DFT results

cuprous aluminum tetrachloride (CuAlCl₄) [P2/m, no. 10], under uniaxial strain of +2.4% in the [100] direction, other dimensions fixed | PET-OMat-S+D3(BJ) (machine-learned potential) | total energy per atom referenced to zero strain 0.875 meV atom⁻¹ | σ (uniaxial, tension positive) 0.517 GPa
Tl2KVF6 [Fm-3m] | DFT-PBEsol | enthalpy of formation -2.37 eV per atom
MgZnGe₂O₆ [R3, no. 146] | SevenNet-l3i5 (machine-learned potential) | G_VRH 70.60 GPa | E_VRH 184.8 GPa | c11 316.5 GPa | c12 133.7 GPa | c13 78.72 GPa | c33 254.9 GPa
FeCo₂Ni [R-3m, no. 166] | DFT-PBE | atomic volume 11.1 Å³ per atom
Ge₂Y₂O₅ [P-3m1, no. 164] | rev-vdW-DF2 | electron band mass 0.42 m₀
cadmium bromide (CdBr₂), 2D sheet | DFT-PBE | average nearest-neighbor distance ⟨dNN⟩ 2.825 angstrom | height difference Δz between the highest and lowest atoms 3.138 angstrom | a 4.068 angstrom | mean Cd-site bond distance (CN = 6) 2.825 angstrom
Fe₃Pd [P-6m2, no. 187] | PET-OMat-S (machine-learned potential) | enthalpy of formation 0.10 eV per atom
CdZn₅S₅Se [P3m1, no. 156], (10-10) biaxial strain, ε∥ = +1.6%, ε⊥ = 0 | PET-OMat-S (machine-learned potential) | total energy per atom referenced to zero strain 4.937 meV atom⁻¹ | direction-averaged in-plane stress σip (positive for tension) 2.213 GPa
Zr3TiS8 [Amm2], at 4.5 GPa | optB88-vdW | calculated Eg^dir 0.516 eV
germanium telluride (GeTe) [F-43m, no. 216] | DFT-PBEsol | density 4.563 g/cm^3 | average nearest-neighbor distance ⟨dNN⟩ 2.871 angstrom | a 6.630 angstrom | minimum pair distance r_min around Ge sites 2.871 angstrom [observed: GeTe (rhombohedral, R3m): density = 6.19 g/cm³]
HfS2 [P-3m1], on the lattice of HfSe2 | DFT (LDA) | lowest zone-center optical phonon frequency (negative if imaginary) 138.3 cm^-1
BaAg₄La [F-43m, no. 216], constrained to the BaMg₄La lattice | DFT-PBEsol | mean Ag-site bond distance (CN = 6) 3.156 angstrom
tantalum disulfide (TaS₂) [R-3m, no. 166] | vdW-DF-C09 | atomic volume 18.5 Å³ per atom [observed: TaS2 (Fmm2): volume = 35.06 Å³/atom (diffraction)]
HfSiC₂ [P6₃mc, no. 186], (0001) biaxial strain, ε∥ = +1.5%, ε⊥ = 0 | PET-OMAD-S (machine-learned potential) | total energy per atom referenced to zero strain 6.699 meV atom⁻¹ | direction-averaged in-plane stress σip (positive for tension) 5.314 GPa
Sn₃Ge₃N₈ [R-3m, no. 166] | DFT-r2SCAN | density 7.063 g/cm^3 | average nearest-neighbor distance ⟨dNN⟩ 1.974 angstrom | a 6.115 angstrom | mean Sn-site bond distance (CN = 6) 2.150 angstrom
GaBP₂ [P-4m2, no. 115] | optB88-vdW | electron band mass 0.26 m₀
Mn₃Fe₃Ga₂C₂ [P-4m2, no. 115] | DFT-PBE (remark: doubtful) | electronic DOS in a window of about ±0.2 eV centered on the Fermi energy 0.805 states/eV per atom | spin polarisation in the vicinity of the Fermi level -28.23 % | maximum atom-resolved spin moment 1.662 μ_B
SnZnSeTe [R3m] | rev-vdW-DF2 | atomic volume 27.7 Å³ per atom
Ruddlesden–Popper bilayer strontium ruthenate [I4/mmm, no. 139], uniaxial strain ε = -4.5% along [110] | DFT-PBEsol | a 3.821 angstrom | unit-cell edge length c 20.81 angstrom | density 6.313 g/cm^3 | average nearest-neighbor distance ⟨dNN⟩ 2.091 angstrom | min. O–1NN distance 1.911 angstrom | d_max from O to its first coordination shell 2.056 angstrom [observed: unstrained Sr3Ru2O7 (I4/mmm): a = 3.88, c = 20.68 Å]
SiGe [Pmna, no. 53] | Tersoff (force field) | incompressibility 86 GPa
NbW [Pm-3m, no. 221] | PET-OMAD-S (machine-learned potential) | atomic volume 16.5 Å³ per atom
WMoS₂Se₂ [P-6m2, no. 187], (0001) plane strained biaxially by -1.5% | PBE+D3(BJ) | total energy per atom referenced to zero strain 7.045 meV atom⁻¹ | direction-averaged in-plane stress σip (positive for tension) -4.080 GPa
Sc₂AlRuO₆ [R3, no. 146] | SevenNet-0 (machine-learned potential) | c44 71.68 GPa | isotropic Poisson ratio (VRH) 0.352 | polycrystalline longitudinal elastic wave velocity vl 7.454 km/s | polycrystalline transverse sound velocity 3.562 km/s | Debye temperature from elastic constants 540.2 K
strontium lanthanum gallate (SrLaGaO₄) [I4mm, no. 107] | MACE-MPA-0 (machine-learned potential) | enthalpy of formation -2.87 eV per atom